{"formula": "hexagonal NaSnP", "sg": "P6_3mc", "xc": "PBEsol", "remark": "without LO-TO splitting", "highest zone-center phonon frequency [cm-1]": 318}
{"formula": "D022 titanium trialuminide", "xc": "LDA", "remark": "without LO-TO splitting", "highest zone-center phonon frequency [cm-1]": 358}
{"formula": "rock-salt NbC", "sg": "Fm-3m", "case": "-1.2% uniaxial strain along [110]", "xc": "r2SCAN", "remark": "without LO-TO splitting", "highest zone-center phonon frequency [cm-1]": 528, "measured": "unstrained NbC (Fm-3m): zone-centre TO phonon 567 cm⁻¹ (zone-centre optical mode, TO and LO not distinguished)"}
{"formula": "trigonal Hg2SSe", "sg": "P3m1", "xc": "LDA", "remark": "without LO-TO splitting", "highest zone-center phonon frequency [cm-1]": 254}
{"formula": "L21 ZrPd2Al", "xc": "PBEsol", "remark": "without LO-TO splitting", "highest zone-center phonon frequency [cm-1]": 244}
{"formula": "delafossite copper(I) aluminate", "sg": "R-3m", "case": "+0.5% biaxial strain parallel to (0001)", "xc": "PBEsol", "remark": "without LO-TO splitting", "highest zone-center phonon frequency [cm-1]": 753, "measured": "unstrained CuAlO2 (rhombohedral delafossite, R-3m): highest zone-centre phonon 767.2 cm⁻¹ (Raman spectroscopy)"}
{"formula": "NaIn2", "sg": "P63/mmc", "xc": "LDA", "remark": "without LO-TO splitting", "highest zone-center phonon frequency [cm-1]": 168}
{"formula": "In3NAs2", "sg": "I-4m2", "xc": "PBEsol", "remark": "without LO-TO splitting", "highest zone-center phonon frequency [cm-1]": 381}
{"formula": "Nb3CN", "sg": "R3m", "xc": "PBEsol", "remark": "without LO-TO splitting", "highest zone-center phonon frequency [cm-1]": 627}
{"formula": "cubic Ba2InNbO6 (barium indium niobate)", "sg": "Fm-3m", "xc": "PBEsol", "remark": "without LO-TO splitting", "highest zone-center phonon frequency [cm-1]": 795}
{"formula": "cubic La3YN", "sg": "Pm-3m", "xc": "PBEsol", "remark": "without LO-TO splitting", "highest zone-center phonon frequency [cm-1]": 232}
{"formula": "alpha′-Ag3In", "sg": "Pm-3m", "case": "-1% biaxial strain parallel to (001)", "xc": "PBEsol", "remark": "without LO-TO splitting", "highest zone-center phonon frequency [cm-1]": 158}
{"formula": "tetragonal InAl3P4", "sg": "I-42m", "xc": "PBEsol", "remark": "without LO-TO splitting", "highest zone-center phonon frequency [cm-1]": 443}
{"formula": "tetragonal NiCuAl", "sg": "I4mm", "xc": "MACE-MPA-0 (machine-learned potential)", "remark": "without LO-TO splitting", "highest zone-center phonon frequency [cm-1]": 291}
{"formula": "cubic LiMgRhSn", "sg": "F-43m", "xc": "PET-OMAD-S (machine-learned potential)", "remark": "without LO-TO splitting", "highest zone-center phonon frequency [cm-1]": 365}
{"formula": "RuCuTi2", "sg": "P4/mmm", "case": "on the lattice of RuCuAl2", "xc": "PBEsol", "remark": "without LO-TO splitting", "highest zone-center phonon frequency [cm-1]": 368}